Simulation summary

CuAu-type copper indium telluride | GGA-PBEsol | cell volume per atom: 30 Å^3/atom [expt.: CuInTe2 (I-42d): volume = 29.33 Å³/atom (diffraction)]
HfZrGe$_{2}$ (space group No. 123) | GGA-PBEsol | cell volume per atom: 20 Å^3/atom
Mg$_{4}$ZnCdS$_{6}$ (space group No. 12), 5 GPa | LDA | cell volume per atom: 16 Å^3/atom
CuAuSn$_{2}$Sb$_{2}$ (space group No. 115) | HSE | cell volume per atom: 25 Å^3/atom